According to HSE12, the Al_Mg defect in cubic AuMgCa4 in F-43m (1 out of 4) has an average DOS within approximately ±0.4 eV of the Fermi level of 0.618 states/eV per atom. According to PET-OMat-S (machine-learned potential), the Vac_C (q = 0) defect (site 2 of 2) in tetragonal Si7C3 in I-4m2 (in the carbon-rich limit, using a cell of 50 atoms) has an E_f of 3.45 eV. According to HSE06, the Ti_Bi defect (site 2 of 2) in orthorhombic Bi2Sr2O5 in Pnma (1 out of 8) (remark: doubtful) has a calculated largest gap near EF of 1.651 eV. At the LDA level, a (001) film of Au2Ga5 (about 10 Å thick (on the ordered crystal's own axes), with Hg for the outermost Au) shows an E_vac − EF of 4.30 eV. At the r2SCAN level, rhombohedral Tl2Pd3Se2 in R-3m shows a mean atomic volume of 21.3 A^3/atom. At the r2SCAN level, the Zr_Nb defect (8-fold site) in tetragonal W4Nb5 in I4/mmm (1 out of 15) shows a ΔE_sub of 0.58 eV. At the DD-RSH-CAM level, the Sn_Pt (q = 0) defect in monoclinic PtSnS3Se in Cm (supercell of 36 atoms) shows a calculated largest gap near EF of 1.481 eV and a calculated E_LUMO − E_HOMO of 1.481 eV. At the HSE06 level, the P_Se defect in tetragonal LaCaSe2 in I41/amd (1 out of 16) shows an average DOS within approximately ±0.4 eV of the Fermi level of 0.306 states/eV per atom. According to LDA, Sb substituting for Ge (site 2 of 8) in Co3Ni5Ge8 in Pm (1 in 16) (remark: doubtful: it includes the strain energy of another functional's geometry) has a ΔE_sub of 0.56 eV. At the PBEsol level, the (100) surface of AgCu7 in I4/mmm (7.3 Å film) shows a surface formation energy of 1.68 J/m2. At the LDA level, the Mg_In defect (site 2 of 2) in orthorhombic ordered In0.8Al0.2Sb in F222 (1 out of 12) shows a calculated E_LUMO − E_HOMO of 0.000 eV. According to r2SCAN+D3(BJ)-ATM+SOC, the tetragonal CuAgLaGe2(100) surface in I-4m2 (4.3-Å-thick slab) (remark: doubtful: it includes the strain energy of another functional's geometry) has a surface formation energy of 1.34 J/m2. At the WC level, the Au_Ag defect in tetragonal AgLa3Mg2 in P4/mmm (1 out of 4) (remark: doubtful: it includes the strain energy of another functional's geometry) shows a ΔE_sub of -1.00 eV. At the rev-vdW-DF2 level, the Se_S defect (site 4 of 5) in trigonal TaHf2S5Te in P3m1 (1 out of 20) shows an average DOS within approximately ±0.4 eV of the Fermi level of 0.333 states/eV per atom. According to r2SCAN, the (010) surface of Pt6Ni5Si in Cmmm (5.8 Å film) has an E_vac − EF of 5.19 eV. According to r2SCAN, the (10-10) surface of GdPdSb in P63mc (15.8 Å film) has an E_vac − EF of 4.40 eV. According to PBEsol, the orthorhombic GaTi3O(110) surface in Cmcm (8.9-Å-thick slab) has a surface formation energy of 2.27 J/m2. At the mBEEF level, a film with its surfaces parallel to the (110) planes of InTa3 (approx. thickness 7 Å, Mg instead of the outermost In) shows an E_vac − EF of 4.67 eV. According to r2SCAN+rVV10, Ni substituting for Al in Ga3AlSb4 in Pm (1 in 4) (remark: doubtful: the moment doesn't fit the electron count, so bands are partly filled on this k-mesh) has a net μ_spin per cell of 1.37 μB and a largest single-site spin moment (m_max) of 0.839 μB. At the HISS level, cubic AlNi2Mg in Fm-3m shows an average DOS within approximately ±0.2 eV of the Fermi level of 0.365 states/eV per atom and an average Fermi velocity of 8.943 10⁵ m/s. In the lab, Zn3Nb (Pm-3m) shows a volume of 15.22 Å³/atom (diffraction). According to PBEsol, hexagonal Zn3Nb in P-6m2 has a mean atomic volume of 15.1 A^3/atom. According to HSE06+D3(BJ), the Cl_S defect (site 4 of 5) in monoclinic ordered W0.75Mo0.25S1.25Te0.75 in Pm (1 out of 10) has a calculated E_LUMO − E_HOMO of 0.000 eV. According to PBEsol, the orthorhombic AlZn2PdPt2Ti3(010) surface in Amm2 (19.3-Å-thick slab) has an E_vac − EF of 4.49 eV. At the GAM level, the Mo_Sn defect in A15 SnTa3 (1 out of 8) (remark: doubtful: it includes the strain energy of another functional's geometry) shows a ΔE_sub of 0.34 eV. According to PET-MAD-S 1.6 (machine-learned potential), the rhombohedral Mo3Nb(0001) surface in R-3m (3.7-Å-thick slab) has a surface formation energy of 2.97 J/m2. At the HSE06 level, the Vac_Ge (q = 0) defect in triclinic ZnSr2GeN in P-1 (30-atom cell, chemical potentials of the pure elements) (remark: doubtful: it includes the strain energy of another functional's geometry) shows an E_f of -0.23 eV. At the r2SCAN+SOC level, the monoclinic Ga2CuBa8(110) surface in C2/m (10.8-Å-thick slab) shows an average DOS within approximately ±0.2 eV of the Fermi level of 1.176 states/eV per atom. At the r2SCAN level, orthorhombic AlZn5Sr6 in Cmmm shows a ΔHf of -0.16 eV/atom. At the r2SCAN level, the (010) surface of PtCu2Al in C2/m (5.5 Å film) shows an average DOS within approximately ±0.2 eV of the Fermi level of 0.442 states/eV per atom. At the MACE-MPA-0 (machine-learned potential) level, the Vac_Ag (q = 0) defect in L12 Cu3Ag in Pm-3m (in the silver-rich limit, using a cell of 32 atoms) shows an E_f of 0.99 eV. According to PBEsol, the hexagonal Cu6Ba2P3(10-10) surface in P-62m (13.3-Å-thick slab) has an E_vac − EF of 2.63 eV. At the PBEsol level, monoclinic ordered Hf0.5Zr2.5C2 in C2/m shows a bulk modulus B of 168 GPa.